Simulation summary

When NbO2 (Immm, orthorhombic) is calculated with r²SCAN, the mean atomic volume is 13.3 Å³ per atom. When NbO2 (I41/a) is measured, the volume is 11.68 Å³/atom (diffraction).

When NiBe2 (Fddd, orthorhombic) is calculated with r²SCAN, the mean atomic volume is 8.5 Å³ per atom.

We ran PBEsol on monoclinic Tm2O3 and found that its mean atomic volume is 12.7 Å³ per atom. Measurements on Tm2O3 (Ia-3) find a volume of 14.43 Å³/atom (diffraction).

When TcAsP3 (P-1) is calculated with r²SCAN, the mean atomic volume is 16.7 Å³ per atom.

We ran r²SCAN on AcHfF7 (R3) and found that its mean atomic volume is 13.0 Å³ per atom.

We ran r²SCAN on NaCr2H6 (Fm-3m, cubic) and found that its mean atomic volume is 10.0 Å³ per atom.

When CrVF5 (C2/c, monoclinic) is calculated with r²SCAN, the mean atomic volume is 13.0 Å³ per atom.

When TiCl3 (R-3c, rhombohedral) is calculated with PBE, the mean atomic volume is 23.3 Å³ per atom. Experiment gives TiCl3 (R-3) a volume of 24.04 Å³/atom (diffraction).

When ScPtIn (P-62m, hexagonal) is calculated with r²SCAN, the mean atomic volume is 19.4 Å³ per atom.

We ran HSE06 on LiAlO2 (Pna21, orthorhombic) and found that its mean atomic volume is 10.1 Å³ per atom. Experiment gives LiAlO2 (P41212) a volume of 10.52 Å³/atom (diffraction).

We ran r2SCAN+U on V3O7 (P21/m, monoclinic) and found that its mean atomic volume is 14.0 Å³ per atom.

We ran PBE on K2AgVSe4 (Fddd, orthorhombic) and found that its mean atomic volume is 30.2 Å³ per atom. In the lab, it shows a volume of 28.67 Å³/atom (diffraction).

We ran r2SCAN+rVV10 on BaP3 (C2/m, monoclinic) and found that its mean atomic volume is 26.1 Å³ per atom.

We ran r²SCAN on CsAuTeO5 (C2/m, monoclinic) and found that its mean atomic volume is 23.9 Å³ per atom.

We ran r²SCAN on MnVMoO6 (P1, triclinic) and found that its mean atomic volume is 11.6 Å³ per atom.

We ran HSE06 on LiOH (P4/nmm, tetragonal) and found that its mean atomic volume is 9.4 Å³ per atom. As measured, it has a volume of 9.08 Å³/atom (diffraction).

We ran r²SCAN on CaPb2TeO6 (P21/c, monoclinic) and found that its mean atomic volume is 14.4 Å³ per atom.

When Ti3Mo2As4 (Cm, monoclinic) is calculated with r²SCAN, the mean atomic volume is 17.8 Å³ per atom.

When Cs2TiWN4 (I-4) is calculated with PBE, the mean atomic volume is 20.7 Å³ per atom.

When AlNbO4 (F-43m, cubic) is calculated with r²SCAN, the mean atomic volume is 23.6 Å³ per atom.

We ran PBE on FeB-type MnB and found that its mean atomic volume is 8.3 Å³ per atom. In experiments on it, the volume is 8.58 Å³/atom (diffraction).

We ran r²SCAN on Na2O2 (I-4m2, tetragonal) and found that its mean atomic volume is 12.5 Å³ per atom. Measurements on Na2O2 (P-62m) find a volume of 12.48 Å³/atom (diffraction).

When RbKO (Pnma) is calculated with r²SCAN, the mean atomic volume is 22.8 Å³ per atom.

When InOBr (Pmmn, orthorhombic) is calculated with optB86b-vdW, the mean atomic volume is 21.6 Å³ per atom.

We ran r2SCAN+D4 on ZrOSe (P3m1, trigonal) and found that its mean atomic volume is 18.2 Å³ per atom.

When Ni2(BO3)(CO3) (P2/c, monoclinic) is calculated with r²SCAN, the mean atomic volume is 8.6 Å³ per atom.

When La2NiInO6 (P-1) is calculated with r2SCAN+U, the mean atomic volume is 12.8 Å³ per atom.

We ran r2SCAN+U on Li3AlF6 (P-31m) and found that its mean atomic volume is 9.4 Å³ per atom.

When YMgPt2 (Fm-3m, cubic) is calculated with r²SCAN, the mean atomic volume is 18.7 Å³ per atom.

When RbOH (P21/m, monoclinic) is calculated with r2SCAN+rVV10, the mean atomic volume is 16.2 Å³ per atom.

When K4Mn3F12 (I4/mmm) is calculated with PBE, the mean atomic volume is 15.6 Å³ per atom. In the lab, K4Mn3F12 (I41/amd) shows a volume of 14.97 Å³/atom (diffraction).

When Cs2AgMnS4 (I-4) is calculated with PBE, the mean atomic volume is 30.4 Å³ per atom.